First-principles data

When CoTiAl₃ (P3m1) is calculated with PET-OMat-S (machine-learned potential) (remark: without LO-TO splitting), the highest optical phonon frequency at Γ is 393 cm^-1.

When LaB6 (Pm-3m) is calculated with PET-OMAD-S (machine-learned potential) (remark: without LO-TO splitting), the highest optical phonon frequency at Γ is 1234 cm^-1. Experimentally, it has a highest zone-centre phonon of 1256 cm⁻¹ (single crystal, A1g mode, highest of the Raman-active modes, Raman scattering).

We ran DFT-PBEsol on B2 TiRu (remark: without LO-TO splitting) and found that its highest optical phonon frequency at Γ is 231 cm^-1.

When WVC₂ (P6̄m2) is calculated with DFT-PBEsol (remark: without LO-TO splitting), the highest optical phonon frequency at Γ is 744 cm^-1.

We ran optB88-vdW on TiPdGe (F4̄3m) (remark: without LO-TO splitting) and found that its highest optical phonon frequency at Γ is 235 cm^-1.

We ran PET-OMat-S (machine-learned potential) on GaB₂As₂Sb (I4̄m2) (remark: without LO-TO splitting) and found that its highest optical phonon frequency at Γ is 592 cm^-1.

We ran DFT-PBEsol on B2 RuAl (remark: without LO-TO splitting) and found that its highest optical phonon frequency at Γ is 323 cm^-1.

When alpha-cristobalite SiO2 (P41212) is calculated with PET-OMAD-S (machine-learned potential) (remark: without LO-TO splitting), the highest optical phonon frequency at Γ is 1165 cm^-1. Experimentally, it has a highest zone-centre phonon of 1196 cm⁻¹ (powder, infrared spectroscopy).

We ran PET-OMAD-S (machine-learned potential) on antifluorite Rb2S (Fm-3m) (remark: without LO-TO splitting) and found that its highest optical phonon frequency at Γ is 145 cm^-1.

When TiMoHfC (P6₃mc) is calculated with DFT-PBEsol (remark: without LO-TO splitting), the highest optical phonon frequency at Γ is 660 cm^-1.

We ran DFT-PBEsol on HfWSi (P3m1) (remark: without LO-TO splitting) and found that its highest optical phonon frequency at Γ is 429 cm^-1.

When W2NbC3 (P-6m2) is calculated with DFT-PBEsol (remark: without LO-TO splitting), the highest optical phonon frequency at Γ is 721 cm^-1.

When ZnHgSe₂ (P3m1) is calculated with PET-OMat-S (machine-learned potential) (remark: without LO-TO splitting), the highest optical phonon frequency at Γ is 194 cm^-1.

We ran DFT-PBEsol on Al₂NP (R3m) (remark: without LO-TO splitting) and found that its highest optical phonon frequency at Γ is 641 cm^-1.

We ran PET-MAD-S 1.6 (machine-learned potential) on InAuPdSn (P3m1) (remark: without LO-TO splitting) and found that its highest optical phonon frequency at Γ is 184 cm^-1.

When marcasite FeS₂ (Pnnm) (-1.5% uniaxial strain along [001]) is calculated with DFT-PBEsol (remark: without LO-TO splitting), the highest optical phonon frequency at Γ is 483 cm^-1. In the lab, unstrained FeS2 (Pnnm) shows a highest zone-centre phonon of 455 cm⁻¹ (Raman scattering).